ordered In$_{0.625}$Sc$_{0.375}$N (Cmm2, #35) by AM05 (remark: doubtful: it includes the strain energy of another functional's geometry) -> formation energy -0.57 eV atom⁻¹
cubic O$_3$PbTi (Pm$\bar{3}$m, #221), P = 5 GPa by PBE -> lowest zone-centre optic mode frequency (negative when imaginary) -146.1 cm⁻¹
L21 AlNbRu$_2$ by PW91 -> DOS within ~0.2 eV of E$_F$ 0.072 states/eV per atom
Al5P3As2 (R3m) by revPBE+D3(BJ) (remark: doubtful: it includes the strain energy of another functional's geometry) -> formation energy -0.43 eV atom⁻¹
GeS$_6$TaV, sheet, uniaxial ΔL/L$_0$ = +3% along the in-plane direction orthogonal to a shortest lattice vector by PET-OMAD-S (machine-learned potential) -> elastic strain energy 0.010 meV atom⁻¹, in-plane uniaxial stress (+ tensile, − compressive) 1.107 N/m
MoPtS$_4$ (P$\bar{3}$m1, #164) by GFN1-xTB (tight binding) (remark: doubtful: it relaxed to a cell whose proportions differ from the given one's by over 8%) -> computed E$_g$ 0.00 eV
AsBInSb (R3m, #160) by PBE+D3(BJ) -> cell volume per atom 23.2 Å³ per atom
Al$_2$La$_3$O$_9$Ru (P4/mmm, #123) by MACE-MPA-0 (machine-learned potential) -> Hill-averaged shear modulus G$_H$ 83.95 GPa, Hill-averaged Young's modulus 221.5 GPa, c$_{11}$ 335.1 GPa, c$_{12}$ 152.2 GPa, c$_{13}$ 135.2 GPa, c$_{33}$ 323.9 GPa
CdK$_4$P$_2$ (R$\bar{3}$m, #166), in the unit cell of K$_4$ZnP$_2$ by PBE (remark: without LO-TO splitting) -> ω$_{max}$(Γ) 351 cm⁻¹; vs experimental value: unstrained CdK4P2 (R-3m): highest zone-centre phonon = 355 cm⁻¹ (powder, far-infrared absorption)
RuB4 (Pnnm), +2.4% uniaxial strain along [100] by PET-OMAD-S (machine-learned potential) -> cell volume per atom 8.2 Å³ per atom
AsCa$_2$ (I4/mmm, #139) by PBE+D3 (remark: doubtful: it includes the strain energy of another functional's geometry) -> formation energy -1.05 eV atom⁻¹
CsInMoS4 (F-43m) by vdW-DF-cx -> CBM effective mass 0.88 m0
BN (P$\bar{6}$m2, #187) by GFN1-xTB (tight binding) -> cell volume per atom 9.3 Å³ per atom; vs experimental value: BN (F-43m): volume = 5.91 Å³/atom (diffraction)
MoTa$_2$ (Fmmm, #69) by PBEsol -> Poisson's ratio (Hill) 0.357, speed of sound (longitudinal, polycrystalline) 4.636 km s⁻¹, polycrystalline transverse sound velocity 2.188 km s⁻¹, elastic Debye temperature θ$_D$ 286.1 K
phenacite-type Ge$_3$N$_4$ by PBE0@PBE -> computed E$_g$ 4.34 eV
Mo (Im-3m), at 9 GPa by r2SCAN -> cell volume per atom 15.2 Å³ per atom; vs experimental value: Mo (Im-3m) at ambient pressure: volume = 15.57 Å³/atom (diffraction)
O$_5$Ti$_3$ (C2/m, #12), (100)-plane biaxial strain: -0.5% by PBE (remark: doubtful) -> DOS within ~0.4 eV of E$_F$ 0.396 states/eV per atom
HfZr2N3 (P2/m), +1.5% biaxial strain in the (001) plane, other dimensions held by PBE -> computed E$_g$ 0.00 eV
Hf$_2$S$_3$Se$_3$V (P3m1, #156) by PBE+D3(BJ) -> formation energy -1.27 eV atom⁻¹
CaO$_6$SnSrTi (Pmmm, #47), P = 2.5 GPa by GLLB-SC -> computed lowest direct band-gap energy E$_{dir}$ 5.306 eV
trigonal Se (P3$_2$21, #154), under uniaxial strain of -2.25% in the [11$\bar{2}$0] direction, other dimensions fixed by revPBE+D3 -> CBM effective mass 0.11 m0
Co$_3$NiSi$_8$ (R$\bar{3}$m, #166), under uniaxial strain of -0.5% in the [11$\bar{2}$0] direction by GFN1-xTB (tight binding) -> elastic strain energy 0.116 meV atom⁻¹, longitudinal stress in uniaxial tension (+) or compression (−) -0.558 GPa
As$_2$Se$_3$ (C2/m, #12) by PBE+D3(BJ) -> computed lowest direct band-gap energy E$_{dir}$ 0.651 eV; vs experimental value: As2Se3 (phase not stated): smallest direct gap = 2.0 eV (single crystal, 300 K, optical absorption)
Cd2SSe (P3m1), +1.5% uniaxial strain along [11-20] by PBEsol -> cell volume per atom 26.4 Å³ per atom